DFT results

MgMoO4 (F-43m) was studied in DFT-HSE06, where its calculated band gap equals 6.0 eV. In experiments on MgMoO4 (C2/m), the optical gap is 4.97 eV (the energy at which the edge's Urbach tails converge, from 100 to 500 K, by optical absorption, on a single crystal).
LiV2Co2Pd7 (P4/mmm) was studied in DFT-PBEsol (remark: the magnetic order is undecided), where its total magnetic moment per atom equals 0.2 μB per atom.
Ca3SiO5 (P63mc) was studied in DFT-r2SCAN, where its total magnetic moment per atom equals 0.0 μB per atom.
In5KS8 (No. 12) was studied in DFT-r2SCAN, where its shear modulus of elasticity equals 19 GPa and its Young's modulus E equals 49 GPa.